Compound & Symmetry & System & Method & Remark & Result & measured \\
\hline
Cs2Zn3SnP4 & C222 & temperature: 300 & Boltzmann equation in r²SCAN+rVV10 & - & lattice thermal conductivity (κ$_{xx}$ + κ$_{yy}$ + κ$_{zz}$)/3 at 300 K (r2SCAN, BTE) 2.01 W/mK; vdW-corrected r2SCAN phonon thermal conductivity κ$_{ph}$ in the direction of poorest heat conduction at 300 K 1.42 W/mK; lattice thermal conductivity anisotropy κ$_{max}$/κ$_{min}$ at 300 K (dispersion-corrected r2SCAN) 1.66; mean relative phonon linewidth at 300 K (dispersion-corrected r2SCAN) 3.5 %; off-diagonal fraction κ$_{OD}$/κ$_{L}$ at 300 K (BTE, r2SCAN) 8.00 % & - \\
RhPBr2 & C2/m & temperature: 300 & Boltzmann equation in r²SCAN+rVV10 & - & lattice thermal conductivity (κ$_{xx}$ + κ$_{yy}$ + κ$_{zz}$)/3 at 300 K (r2SCAN, BTE) 7.12 W/mK; vdW-corrected r2SCAN phonon thermal conductivity κ$_{ph}$ in the direction of poorest heat conduction at 300 K 1.12 W/mK; lattice thermal conductivity anisotropy ratio κ$_{max}$/κ$_{min}$ at 300 K (BTE, r2SCAN) 10.61; mean relative phonon linewidth at 300 K (dispersion-corrected r2SCAN) 0.9 %; off-diagonal fraction κ$_{OD}$/κ$_{L}$ at 300 K (BTE, r2SCAN) 1.00 % & - \\
YMoN2 & P-1 & temperature: 300, grain: 20 & Boltzmann equation in r²SCAN & - & lattice thermal conductivity (κ$_{xx}$ + κ$_{yy}$ + κ$_{zz}$)/3 at 300 K (r2SCAN, BTE) 15.94 W/mK; lattice contribution to the thermal conductivity along the least conducting axis at 300 K, calculated by solving the BTE with the r²SCAN functional 13.73 W/mK; lattice thermal conductivity anisotropy ratio κ$_{max}$/κ$_{min}$ at 300 K (BTE, r2SCAN) 1.27; average phonon linewidth-to-frequency ratio at 300 K from the Boltzmann transport equation with r2SCAN 0.63 %; off-diagonal fraction κ$_{OD}$/κ$_{L}$ at 300 K (BTE, r2SCAN) 1.45 %; r2SCAN orientationally averaged lattice thermal conductivity κ$_{lat}$ for 20 nm grains at 300 K 4.76 W/mK & - \\
Hg2CdZnS4 & I-4 & temperature: 300 & Boltzmann equation in r²SCAN+rVV10 & - & lattice thermal conductivity (κ$_{xx}$ + κ$_{yy}$ + κ$_{zz}$)/3 at 300 K (r2SCAN, BTE) 0.65 W/mK; lattice contribution to the thermal conductivity along the least conducting axis at 300 K, calculated by solving the BTE with the r²SCAN functional 0.64 W/mK; lattice thermal conductivity anisotropy ratio κ$_{max}$/κ$_{min}$ at 300 K (BTE, r2SCAN) 1.05; average phonon linewidth-to-frequency ratio at 300 K from the Boltzmann transport equation with r2SCAN 4.23 %; off-diagonal fraction κ$_{OD}$/κ$_{L}$ at 300 K (BTE, r2SCAN) 18.69 % & - \\
monoclinic NiVO$_{4}$ & #15 & temperature: 300 & Boltzmann equation in r²SCAN & without scattering by spins & lattice thermal conductivity (κ$_{xx}$ + κ$_{yy}$ + κ$_{zz}$)/3 at 300 K (r2SCAN, BTE) 11.74 W/mK; κ$_{lat}$ along the lowest-conductivity axis (T = 300 K, r²SCAN) 8.65 W/mK; κ$_{ph}$ anisotropy (most conductive over least conductive direction) at T = 300 K in r2SCAN 1.75 & - \\
MgGeO$_{3}$ ilmenite & - & temperature: 300, grain: 20 & Boltzmann equation in r²SCAN+rVV10 & - & lattice thermal conductivity (κ$_{xx}$ + κ$_{yy}$ + κ$_{zz}$)/3 at 300 K (r2SCAN, BTE) 18.18 W/mK; lattice contribution to the thermal conductivity along the least conducting axis at 300 K, calculated by solving the BTE with the r²SCAN functional 15.64 W/mK; lattice thermal conductivity anisotropy ratio κ$_{max}$/κ$_{min}$ at 300 K (BTE, r2SCAN) 1.24; average phonon linewidth-to-frequency ratio at 300 K from the Boltzmann transport equation with r2SCAN 1.10 %; off-diagonal fraction κ$_{OD}$/κ$_{L}$ at 300 K (BTE, r2SCAN) 1.97 %; mean phonon thermal conductivity κ$_{ph}$ at 300 K and 20 nm grain size calculated using r2SCAN with van der Waals corrections 5.841 W/mK & - \\
orthorhombic Cu$_{3}$TaTe$_{2}$Se$_{2}$ & #35 & temperature: 300 & Boltzmann equation in r²SCAN & - & lattice thermal conductivity (κ$_{xx}$ + κ$_{yy}$ + κ$_{zz}$)/3 at 300 K (r2SCAN, BTE) 4.20 W/mK; lattice contribution to the thermal conductivity along the least conducting axis at 300 K, calculated by solving the BTE with the r²SCAN functional 4.03 W/mK; lattice thermal conductivity anisotropy ratio κ$_{max}$/κ$_{min}$ at 300 K (BTE, r2SCAN) 1.08; average phonon linewidth-to-frequency ratio at 300 K from the Boltzmann transport equation with r2SCAN 1.58 %; off-diagonal fraction κ$_{OD}$/κ$_{L}$ at 300 K (BTE, r2SCAN) 1.18 % & - \\
tetragonal Zn$_{3}$BeS$_{4}$ & #121 & temperature: 300, grain: 20 & Boltzmann equation in r²SCAN & - & lattice thermal conductivity (κ$_{xx}$ + κ$_{yy}$ + κ$_{zz}$)/3 at 300 K (r2SCAN, BTE) 18.91 W/mK; lattice contribution to the thermal conductivity along the least conducting axis at 300 K, calculated by solving the BTE with the r²SCAN functional 18.54 W/mK; lattice thermal conductivity anisotropy ratio κ$_{max}$/κ$_{min}$ at 300 K (BTE, r2SCAN) 1.06; average phonon linewidth-to-frequency ratio at 300 K from the Boltzmann transport equation with r2SCAN 0.74 %; off-diagonal fraction κ$_{OD}$/κ$_{L}$ at 300 K (BTE, r2SCAN) 0.54 %; r2SCAN orientationally averaged lattice thermal conductivity κ$_{lat}$ for 20 nm grains at 300 K 2.91 W/mK & - \\
monoclinic Bi$_{3}$InTe$_{6}$ & #8 & temperature: 300 & Boltzmann equation in r²SCAN+rVV10 & - & lattice thermal conductivity (κ$_{xx}$ + κ$_{yy}$ + κ$_{zz}$)/3 at 300 K (r2SCAN, BTE) 0.78 W/mK; mean relative phonon linewidth at 300 K (dispersion-corrected r2SCAN) 4.5 %; off-diagonal fraction κ$_{OD}$/κ$_{L}$ at 300 K (BTE, r2SCAN) 17.76 % & - \\
naquite (FeSi) & - & temperature: 300 & Boltzmann equation in r²SCAN & - & lattice thermal conductivity (κ$_{xx}$ + κ$_{yy}$ + κ$_{zz}$)/3 at 300 K (r2SCAN, BTE) 28.43 W/mK; lattice contribution to the thermal conductivity along the least conducting axis at 300 K, calculated by solving the BTE with the r²SCAN functional 28.43 W/mK; lattice thermal conductivity anisotropy ratio κ$_{max}$/κ$_{min}$ at 300 K (BTE, r2SCAN) 1.00; average phonon linewidth-to-frequency ratio at 300 K from the Boltzmann transport equation with r2SCAN 0.35 %; off-diagonal fraction κ$_{OD}$/κ$_{L}$ at 300 K (BTE, r2SCAN) 0.45 % & thermal conductivity 10.13 W/(m K) (293 K) \\
Mg2ZnTe3 & Cmc21 & temperature: 300 & Boltzmann equation in r²SCAN & - & lattice thermal conductivity (κ$_{xx}$ + κ$_{yy}$ + κ$_{zz}$)/3 at 300 K (r2SCAN, BTE) 9.75 W/mK; κ$_{lat}$ along the lowest-conductivity axis (T = 300 K, r²SCAN) 8.80 W/mK; lattice thermal conductivity anisotropy ratio κ$_{max}$/κ$_{min}$ at 300 K (BTE, r2SCAN) 1.23; average phonon linewidth-to-frequency ratio at 300 K from the Boltzmann transport equation with r2SCAN 1.00 %; off-diagonal fraction κ$_{OD}$/κ$_{L}$ at 300 K (BTE, r2SCAN) 0.83 % & - \\
thortveitite (Sc2Si2O7) & C2/m & temperature: 300 & Boltzmann equation in r²SCAN & - & lattice thermal conductivity (κ$_{xx}$ + κ$_{yy}$ + κ$_{zz}$)/3 at 300 K (r2SCAN, BTE) 9.91 W/mK; κ$_{lat}$ along the lowest-conductivity axis (T = 300 K, r²SCAN) 9.26 W/mK; κ$_{ph}$ anisotropy (most conductive over least conductive direction) at T = 300 K in r2SCAN 1.16; average frequency-normalised phonon broadening at 300 K at the r2SCAN level 1.7 %; off-diagonal fraction κ$_{OD}$/κ$_{L}$ at 300 K (BTE, r2SCAN) 4.18 % & thermal conductivity 9.3 W/(m K) (polycrystal, 295 K, steady-state thermoreflectance) \\
tetragonal ordered CdTe$_{0.2}$S$_{0.8}$ & #119 & - & Boltzmann equation in r²SCAN & - & lattice thermal conductivity (κ$_{xx}$ + κ$_{yy}$ + κ$_{zz}$)/3 at 300 K (r2SCAN, BTE) 4.40 W/mK; lattice contribution to the thermal conductivity along the least conducting axis at 300 K, calculated by solving the BTE with the r²SCAN functional 3.09 W/mK; lattice thermal conductivity anisotropy ratio κ$_{max}$/κ$_{min}$ at 300 K (BTE, r2SCAN) 1.64; average phonon linewidth-to-frequency ratio at 300 K from the Boltzmann transport equation with r2SCAN 1.27 %; off-diagonal fraction κ$_{OD}$/κ$_{L}$ at 300 K (BTE, r2SCAN) 2.36 % & - \\
orthorhombic CdInSbTe & #31 & temperature: 300 & Boltzmann equation in r²SCAN & - & lattice thermal conductivity (κ$_{xx}$ + κ$_{yy}$ + κ$_{zz}$)/3 at 300 K (r2SCAN, BTE) 5.04 W/mK; κ$_{lat}$ along the lowest-conductivity axis (T = 300 K, r²SCAN) 4.52 W/mK; lattice thermal conductivity anisotropy ratio κ$_{max}$/κ$_{min}$ at 300 K (BTE, r2SCAN) 1.21; average phonon linewidth-to-frequency ratio at 300 K from the Boltzmann transport equation with r2SCAN 1.74 %; off-diagonal fraction κ$_{OD}$/κ$_{L}$ at 300 K (BTE, r2SCAN) 1.71 % & - \\
trigonal SrPdTeO$_{6}$ & #163 & temperature: 300 & Boltzmann equation in r²SCAN+rVV10 & - & lattice thermal conductivity (κ$_{xx}$ + κ$_{yy}$ + κ$_{zz}$)/3 at 300 K (r2SCAN, BTE) 9.41 W/mK; lattice contribution to the thermal conductivity along the least conducting axis at 300 K, calculated by solving the BTE with the r²SCAN functional 4.85 W/mK; lattice thermal conductivity anisotropy ratio κ$_{max}$/κ$_{min}$ at 300 K (BTE, r2SCAN) 2.41; average phonon linewidth-to-frequency ratio at 300 K from the Boltzmann transport equation with r2SCAN 0.79 %; off-diagonal fraction κ$_{OD}$/κ$_{L}$ at 300 K (BTE, r2SCAN) 2.40 % & - \\
rhombohedral Sc$_{2}$GeTe$_{4}$ & #166 & temperature: 300 & Boltzmann equation in r²SCAN+rVV10 & - & lattice thermal conductivity (κ$_{xx}$ + κ$_{yy}$ + κ$_{zz}$)/3 at 300 K (r2SCAN, BTE) 1.96 W/mK; lattice contribution to the thermal conductivity along the least conducting axis at 300 K, calculated by solving the BTE with the r²SCAN functional 0.75 W/mK; lattice thermal conductivity anisotropy ratio κ$_{max}$/κ$_{min}$ at 300 K (BTE, r2SCAN) 3.39; average phonon linewidth-to-frequency ratio at 300 K from the Boltzmann transport equation with r2SCAN 2.70 %; off-diagonal fraction κ$_{OD}$/κ$_{L}$ at 300 K (BTE, r2SCAN) 7.00 % & - \\